ReMo2HfS8 (P3m1), [0001] axis strained uniaxially by -4.5%; PBE+D3(BJ); volume: 17.5 A^3/atom
CaKCO3F (P-6m2); GGA-PBEsol; volume: 14.1 A^3/atom [observed: volume = 14.32 Å³/atom (293 K, diffraction)]
Os2LuSi2 (I4/mmm), (100) biaxial strain, ε = +3%; r²SCAN; volume: 16.9 A^3/atom
SnVO4 (Pnc2); r²SCAN; volume: 10.9 A^3/atom
dhcp Pd (P63/mmc), (0001) biaxial strain, ε = +3%; GGA-PBE; volume: 15.8 A^3/atom [observed: unstrained Pd (Fm-3m): volume = 14.75 Å³/atom (diffraction)]
NiRb2F6 (Fm-3m); PET-OMat-S+D3(BJ) (machine-learned potential); volume: 16.8 A^3/atom [observed: volume = 16.83 Å³/atom (diffraction)]
Al3In2ScN6 (P31m); MACE-MPA-0 (machine-learned potential); volume: 12.9 A^3/atom
ordered MoS0.25Se0.75Te (P3m1), (0001) biaxial strain, ε = -0.8%; PBE+D3(BJ); volume: 21.1 A^3/atom
VTiSi2 (Pmmm); LDA; volume: 13.0 A^3/atom
3R-MoSSe (R3m), at 3 GPa; LDA; volume: 17.3 A^3/atom
ordered Cd0.5Mg0.5Se (P3m1); PET-OMat-S (machine-learned potential); volume: 28.4 A^3/atom
Al2Mg3O6 (R3m), at 8 GPa; GGA-PBEsol; volume: 10.0 A^3/atom
GaSr2VO6 (P4/mmm); GGA-PBEsol; volume: 11.5 A^3/atom
ordered Ba0.5Sr0.5ZrO3 (Amm2); GGA-PBEsol; volume: 14.4 A^3/atom
Ta2O5 (I4/mmm); LDA; volume: 18.4 A^3/atom [observed: Ta2O5 (Pmmm): volume = 12.73 Å³/atom (diffraction)]
Ga4Te2SeS (P3m1); PBEsol+D3(BJ); volume: 25.0 A^3/atom
RbLiMgF4 (P4/mmm); LDA; volume: 13.9 A^3/atom
BiSbTe3 (R3m), at 8 GPa; LDA (remark: doubtful: it relaxed to a cell whose proportions differ from the given one's by over 8%); volume: 27.9 A^3/atom
ferroelectric NbLiO3, (11-20) biaxial strain, ε = -1.5%; PET-OMat-S (machine-learned potential); volume: 10.8 A^3/atom [observed: unstrained NbLiO3 (R3c): volume = 10.62 Å³/atom (300 K, diffraction)]
V2Nb3N5 (I4/mmm), (001) biaxial strain, ε = -1.5%; PET-OMat-S (machine-learned potential); volume: 10.0 A^3/atom
h-BN, at 2 GPa; rev-vdW-DF2; volume: 8.5 A^3/atom [observed: BN (P63/mmc) at ambient pressure: volume = 9.04 Å³/atom (diffraction)]
SnGeSi (C2/m); SevenNet-l3i5 (machine-learned potential); volume: 25.8 A^3/atom
Ni2Hf3Si3 (Cmcm), (001) biaxial strain, ε = +0.5%; PET-OMat-S (machine-learned potential); volume: 15.4 A^3/atom [observed: unstrained Ni2Hf3Si3 (Cmcm): volume = 15.35 Å³/atom (diffraction)]
ordered MoS0.75Se1.25 (Pm), [100] axis strained uniaxially by +1%; GFN1-xTB (tight binding) (remark: doubtful: it relaxed to a cell whose proportions differ from the given one's by over 8%); volume: 19.5 A^3/atom
ordered Si0.5Ge0.5 (R3m); GGA-PBE; volume: 22.1 A^3/atom
ordered EuS0.5Se0.5 (R-3m); GGA-PBE; volume: 26.5 A^3/atom
Bi2ScYO6 (R3); GGA-PBEsol; volume: 14.6 A^3/atom
ordered Sn0.5Si1.5GeC (Pm); GGA-PBEsol; volume: 15.5 A^3/atom
CrFeCl4 (Cm), -1.2% biaxial strain in the (001) plane; LDA; volume: 18.8 A^3/atom
α-CTa2 (P-3m1); r²SCAN; volume: 13.8 A^3/atom [observed: volume = 13.77 Å³/atom (293 K, diffraction)]
Sb2WS6 (Aea2); PET-OMAD-S (machine-learned potential); volume: 22.9 A^3/atom
ordered Mg0.5Zn0.5Sc2O4 (F-43m); PW91; volume: 12.2 A^3/atom